Simulation summary

Within DFT (PBEsol), SrPtSb2O6 (space group No. 146) is found to have a volume per atom of 15.2 Å³ per atom.

In3AlP3Bi (space group No. 6) was studied in DFT (r2SCAN), where its volume per atom equals 27.1 Å³ per atom.

Within AM05, PbGeAs2O8 (space group No. 12) is found to have a volume per atom of 13.5 Å³ per atom.

Os2Fe4GaSn (space group No. 38) (+1.2% equibiaxial strain in (010)) was studied in DFT (PBEsol), where its volume per atom equals 13.5 Å³ per atom.

hexagonal HfB2 (+2% [0001] uniaxial strain) was studied in DFT (r2SCAN), where its volume per atom equals 10.0 Å³ per atom. Measurements on unstrained HfB2 (P6/mmm) find a volume of 9.90 Å³/atom (diffraction).

Within AM05, Li2SiO3 (space group No. 36) (+1.2% [010] uniaxial strain) is found to have a volume per atom of 10.1 Å³ per atom. As measured, unstrained Li2SiO3 (Cmc21) has a volume of 9.83 Å³/atom (298 K, diffraction).

Pt5Au (space group No. 123) was studied in PET-OMAD-S (machine-learned potential), where its volume per atom equals 15.3 Å³ per atom.

AgF2 (space group No. 71) was studied in vdW-DF-cx, where its volume per atom equals 14.0 Å³ per atom. In the lab, AgF2 (Pbca) shows a volume of 13.59 Å³/atom (diffraction).

NaNbO3 (space group No. 99) was studied in rSCAN, where its volume per atom equals 12.8 Å³ per atom. In experiments on NaNbO3 (Pbcm), the volume is 11.89 Å³/atom (diffraction).

Ca4Cu8SiGeAs6 (space group No. 121) was studied in HSE03, where its volume per atom equals 17.6 Å³ per atom.

NiAu (space group No. 221) was studied in TPSS, where its volume per atom equals 13.9 Å³ per atom.

Ga3AlNAs3 (space group No. 156) was studied in GFN1-xTB (tight binding), where its volume per atom equals 20.6 Å³ per atom.

Mo2NbSnS8 (space group No. 38) (-0.8% [001] uniaxial strain) was studied in HSE06+D3(BJ), where its volume per atom equals 18.3 Å³ per atom.

AgLi2PSe4 (space group No. 121) was studied in vdW-DF3-opt1, where its volume per atom equals 22.7 Å³ per atom.

EuCrSb3 (space group No. 57) was studied in PBE+U, where its volume per atom equals 26.1 Å³ per atom.

Mo2N (space group P-31m) was studied in MACE-MPA-0 (machine-learned potential), where its volume per atom equals 12.4 Å³ per atom. As measured, Mo2N (I41/amd) has a volume of 11.76 Å³/atom (diffraction).

Nb2Mn3Mo (space group R-3m) was studied in r2SCAN+rVV10 (remark: doubtful), where its volume per atom equals 14.6 Å³ per atom.

Cu2HgSnS4 (space group I-42m) (at 2 GPa) was studied in DFT (PBEsol), where its volume per atom equals 20.4 Å³ per atom.

Within PET-OMAD-S (machine-learned potential), CaIn2SiO6 (space group No. 9) (-1.2% equibiaxial strain in (001)) is found to have a volume per atom of 12.8 Å³ per atom.

Within GFN1-xTB (tight binding), CoPtNi2Si4 (space group No. 6) (-1% [100] uniaxial strain) (remark: doubtful: it relaxed to a cell whose proportions differ from the given one's by over 8%) is found to have a volume per atom of 13.9 Å³ per atom.

Within DFT (r2SCAN), HfZr2VN4 (space group No. 5) (treated as non-magnetic) is found to have a volume per atom of 11.2 Å³ per atom.

antiferrodistortive SrTiO3 (+1.5% equibiaxial strain in (110)) was studied in SevenNet-l3i5+D3(BJ) (machine-learned potential), where its volume per atom equals 12.2 Å³ per atom. Measurements on unstrained SrTiO3 (I4/mcm) find a volume of 11.84 Å³/atom (diffraction).

Within PET-OMat-S (machine-learned potential), PuAl2 (space group Cmmm) (remark: doubtful: it relaxed to a cell whose proportions differ from the given one's by over 8%) is found to have a volume per atom of 20.4 Å³ per atom.

SrCaPt4Sb4 (space group No. 99) was studied in DFT (PBEsol), where its volume per atom equals 22.6 Å³ per atom.

TiCo4Ga3 (space group No. 139) (at 9 gigapascals) was studied in CHGNet 0.3.0 (machine-learned potential), where its volume per atom equals 11.6 Å³ per atom.

RbAgSiH6 (space group P312) was studied in DFT (r2SCAN), where its volume per atom equals 13.9 Å³ per atom.

Within r2SCAN+D3(BJ), NS2 (space group P42nm) is found to have a volume per atom of 19.4 Å³ per atom.

Cs2HfO3 (space group No. 14) was studied in MACE-MPA-0 (machine-learned potential), where its volume per atom equals 26.9 Å³ per atom.

Ti12CO3N2 (space group No. 35) (at 5 gigapascals) was studied in r2SCAN+rVV10, where its volume per atom equals 12.0 Å³ per atom.

In7P2As4Sb (space group No. 160) (at 4 gigapascals) was studied in DFT (PBEsol), where its volume per atom equals 26.6 Å³ per atom.

ScNb3C2P2 (space group No. 156) was studied in vdW-DF3-opt1, where its volume per atom equals 13.8 Å³ per atom.

Within PET-OMAD-S (machine-learned potential), InGaP2 (space group No. 156) (-4.5% equibiaxial strain in (0001)) is found to have a volume per atom of 21.3 Å³ per atom.